- BaPbHf2O6 (space group No. 25): DFT-r2SCAN lattice parameter a 4.149 Å, unit-cell edge length b 8.288 Å, c 4.160 Å
- Ta3Ir (space group Pm-3n), Pt substituting for Ir, 1 in 8: DFT-r2SCAN lattice parameter a 5.148 Å, average bond length at the dopant site (12 nearest neighbors) 2.894 Å, volume change per atom 0.153 %
- AgCu4Zn5 (space group No. 123): DFT-r2SCAN lattice parameter a 2.864 Å, c 15.91 Å, mass per unit volume 8.765 g/cm³, mean NN distance 2.554 Å, closest atom–atom distance 2.529 Å
- Sr2Pt3AgSb4 (space group No. 21), substitutional K on the Sr site (K_Sr), on 1 of 6 sublattice sites: DFT-r2SCAN lattice parameter a 6.646 Å, unit-cell edge length b 6.659 Å, c 10.81 Å, average bond length at the dopant site (16 nearest neighbors) 3.596 Å, volume change per atom 0.196 %
- WReSe4 (space group No. 59): r²SCAN+D3(BJ) lattice parameter a 3.259 Å, unit-cell edge length b 13.09 Å, c 5.737 Å, mass per unit volume 9.306 g/cm³, mean NN distance 2.503 Å, average interlayer distance d 6.546 Å
- ScTa2Ru (space group No. 71): DFT-r2SCAN lattice parameter a 3.200 Å, unit-cell edge length b 4.524 Å, c 9.614 Å, mass per unit volume 12.12 g/cm³, mean NN distance 2.753 Å, closest atom–atom distance 2.747 Å
- CaNi4Sb2 (space group No. 136): DFT-r2SCAN lattice parameter a 7.625 Å, c 3.923 Å, mass per unit volume 7.549 g/cm³, mean NN distance 2.583 Å, closest atom–atom distance 2.500 Å
- Fe3Pd13 (space group No. 38): DFT-r2SCAN lattice parameter a 7.691 Å, unit-cell edge length b 7.660 Å, c 7.910 Å
- SrCaMgP2 (space group No. 36): DFT-r2SCAN lattice parameter a 4.271 Å, unit-cell edge length b 16.59 Å, c 7.038 Å, mass per unit volume 2.849 g/cm³, mean NN distance 2.737 Å, avg. distance from Mg to its 4 NNs 2.604 Å
- NiAgCu2 (space group No. 166): DFT-PBEsol lattice parameter a 2.629 Å, c 25.13 Å, mass per unit volume 9.726 g/cm³, mean NN distance 2.504 Å, closest atom–atom distance 2.462 Å
- 4H-Ag, Cr on a lattice site (Cr_Ag) (site 2 of 2), on 1 of 36 sublattice sites: DFT-r2SCAN lattice parameter a 2.909 Å, c 9.446 Å, average bond length at the dopant site (12 nearest neighbors) 2.896 Å, volume change per atom -0.090 %
- CoNiSi (space group Pnma): DFT-r2SCAN lattice parameter a 4.924 Å, unit-cell edge length b 3.648 Å, c 6.991 Å; vs experimental value: a = 4.964 Å (powder, Guinier X-ray diffraction, on the paper's own axes)
- Li2CuO2 (space group No. 12), substitutional Mg on the Li site (Mg_Li), on 1 of 12 sublattice sites: DFT-r2SCAN lattice parameter a 6.337 Å, unit-cell edge length b 2.857 Å, c 5.297 Å, average bond length at the dopant site (4 nearest neighbors) 1.963 Å, volume change per atom 2.456 %
- MgNi4P2 (space group No. 136): DFT-r2SCAN lattice parameter a 6.971 Å, c 3.465 Å
- Au2Sn3 (space group No. 167), substitutional Cd on the Au site (Cd_Au), on 1 of 12 sublattice sites: DFT-r2SCAN lattice parameter a 7.325 Å, c 16.31 Å, average bond length at the dopant site (7 nearest neighbors) 2.939 Å, volume change per atom 1.178 %
- RuPt6Pd (space group No. 123), substitutional Cu on the Pd site (Cu_Pd), on 1 of 4 sublattice sites: DFT-r2SCAN lattice parameter a 3.913 Å, c 7.786 Å, average bond length at the dopant site (12 nearest neighbors) 2.752 Å, volume change per atom -0.601 %
- Ba2SiSSe3 (space group No. 11): DFT-r2SCAN lattice parameter a 6.911 Å, unit-cell edge length b 7.075 Å, c 9.151 Å
- 6H-ZnS, substitutional Se on the Zn site (Se_Zn) (site 2 of 3), on 1 of 18 sublattice sites: DFT-HSE06 lattice parameter a 3.847 Å, c 18.98 Å, average bond length at the dopant site (4 nearest neighbors) 2.643 Å, volume change per atom 1.941 %
- ZrTi6N7 (space group No. 166), substitutional F on the N site (F_N) (site 1 of 4), doped with 4.76% fluorine: DFT-PBEsol lattice parameter a 3.012 Å, c 52.06 Å, average bond length at the dopant site (6 nearest neighbors) 2.350 Å, volume change per atom 0.845 %
- PtAu2Zn (space group P4mm), Hg substituting for Zn, 1 in 8: DFT-r2SCAN lattice parameter a 2.899 Å, c 7.689 Å, average bond length at the dopant site (12 nearest neighbors) 2.830 Å, volume change per atom 1.622 %
- WO3 (space group No. 19), substitutional F on the O site (F_O) (site 3 of 3), on 1 of 24 sublattice sites: DFT-PBEsol lattice parameter a 5.367 Å, unit-cell edge length b 5.367 Å, c 7.706 Å, avg. dopant–NN distance 2.042 Å, volume change per atom 1.672 %
- Rh2Si (space group No. 62): DFT-r2SCAN lattice parameter a 5.454 Å, unit-cell edge length b 3.922 Å, c 7.367 Å, mass per unit volume 9.858 g/cm³, mean NN distance 2.418 Å, closest atom–atom distance 2.390 Å; vs experimental value: a = 5.41, b = 3.93, c = 7.38 Å (X-ray diffraction, on the paper's own axes), density = 9.9 g/cm³ (α-Co2Si type)
- NiAl8 (space group No. 139), substitutional Sn on the Al site (Sn_Al) (next to 11 Al and 1 Ni), on 1 of 24 sublattice sites: DFT-r2SCAN lattice parameter a 8.397 Å, c 3.925 Å, average bond length at the dopant site (12 nearest neighbors) 2.878 Å, volume change per atom 2.470 %
- Ru3Sn7 (space group No. 229), substitutional Fe on the Sn site (Fe_Sn) (7-fold site), on 1 of 28 sublattice sites: DFT-r2SCAN lattice parameter a 9.367 Å, average bond length at the dopant site (7 nearest neighbors) 2.795 Å, volume change per atom -1.187 %
- HPbOI (space group Pnma): DFT-HSE06 lattice parameter a 7.928 Å, unit-cell edge length b 4.239 Å, c 10.65 Å; vs experimental value: a = 7.824, b = 4.211, c = 10.472 Å (diffraction, on the paper's own axes)
- MgZnSe2 (space group Cm), Cd substituting for Zn (site 1 of 4), 1 in 8: DFT-r2SCAN lattice parameter a 27.92 Å, unit-cell edge length b 4.125 Å, c 7.147 Å, average bond length at the dopant site (4 nearest neighbors) 2.626 Å, volume change per atom 1.502 %
- TaSe2 (space group No. 187): r²SCAN+D3(BJ) lattice parameter a 3.449 Å, c 25.69 Å; vs experimental value: a = 3.43 Å (4Ha)
- SnO (space group No. 29), substitutional Cu on the Sn site (Cu_Sn), on 1 of 16 sublattice sites: r²SCAN+rVV10 lattice parameter a 5.354 Å, unit-cell edge length b 5.508 Å, c 5.191 Å, average bond length at the dopant site (3 nearest neighbors) 1.886 Å, volume change per atom 0.580 %
- K2Li4AsSb (space group No. 25), substitutional Ge on the Sb site (Ge_Sb), on 1 of 4 sublattice sites: DFT-r2SCAN lattice parameter a 4.539 Å, unit-cell edge length b 6.873 Å, c 6.468 Å, average bond length at the dopant site (6 nearest neighbors) 2.690 Å, volume change per atom -0.901 %
- FePt2 (space group I41/amd): DFT-PBEsol lattice parameter a 3.828 Å, c 22.97 Å, mass per unit volume 17.60 g/cm³, mean NN distance 2.672 Å, closest atom–atom distance 2.653 Å
- In4GaP4As (space group No. 119), substitutional S on the P site (S_P) (next to 4 In), on 1 of 12 sublattice sites: DFT-r2SCAN lattice parameter a 4.153 Å, c 29.44 Å, average bond length at the dopant site (4 nearest neighbors) 2.634 Å, volume change per atom 1.116 %
- Co2FeSi (space group No. 225), substitutional Pt on the Si site (Pt_Si), on 1 of 8 sublattice sites: DFT-r2SCAN lattice parameter a 5.610 Å, average bond length at the dopant site (8 nearest neighbors) 2.539 Å, volume change per atom 0.667 %